{"formula": "SnSiGe2Se8", "sg": "No. 5", "xc": "GLLB-SC", "hole effective mass (harmonic mean over directions) [m0]": 0.670}
{"formula": "La-Ir-Sn compound LaIrSn3", "sg": "No. 107", "case": "(100) facet, 4.8-Å-thick slab", "xc": "DFT-HSE06", "remark": "doubtful: it includes the strain energy of another functional's geometry", "surface energy [J m-2]": 0.87}
{"formula": "WMo2Se3Te3", "case": "2D form", "xc": "DFT-PBEsol", "remark": "doubtful", "conduction band minimum below the vacuum level [eV]": 3.52}
{"formula": "Mn-Co-Al compound MnCo2Al", "case": "(110) surface slab, thickness ≈ 10 Å", "xc": "DFT-PBEsol", "E_vac − E_F [eV]": 4.81}
{"formula": "CuTaO3", "sg": "C2/m", "experimental value": "CuTaO3 (R-3c): band gap = 2.23 eV (powder, diffuse reflectance)", "xc": "PBEsol0+SOC", "calculated largest gap near E_F [eV]": 3.638, "calculated E_gap (HOMO-LUMO) [eV]": 3.638}
{"formula": "Hf4Ti3C2N5", "sg": "No. 160", "xc": "DFT-PBEsol", "density of states within about 0.4 eV of the Fermi energy [states/eV per atom]": 0.306}
{"formula": "Co-Pt-Cu compound Co2Pt3Cu", "sg": "No. 123", "case": "(110) facet, 7.6-Å-thick slab", "xc": "DFT-HSE06", "E_vac − E_F [eV]": 4.87}
{"formula": "MgZnMo2N4 (magnesium zinc molybdenum nitride)", "sg": "No. 164", "case": "point defect P_N (next to 3 Mg and 3 Mo), substituted fraction x = 1/16", "xc": "DFT (LDA)", "remark": "doubtful: it includes the strain energy of another functional's geometry", "substitution energy [eV]": 3.87}
{"formula": "Pd-Ag compound Pd7Ag2", "sg": "No. 162", "case": "(10-10) facet, 8.3-Å-thick slab", "xc": "DFT-PBEsol", "density of states within about 0.2 eV of the Fermi energy [states/eV per atom]": 1.603}
{"formula": "Mg-Pt-Ag-Ga compound MgPtAgGa", "sg": "No. 216", "xc": "HISS", "calculated band gap [eV]": 0.00}
{"formula": "Ga3P2As", "sg": "No. 31", "case": "neutral point defect P_i, 24 atoms per supercell, pure elements as reference", "xc": "r2SCAN-L", "remark": "doubtful: it includes the strain energy of another functional's geometry", "formation energy E_f [eV]": 3.59}
{"formula": "La-Pt-Zn compound LaPt2Zn4", "sg": "No. 136", "xc": "DFT-HSE06", "remark": "doubtful: it includes the strain energy of another functional's geometry", "formation enthalpy [eV/atom]": -0.78}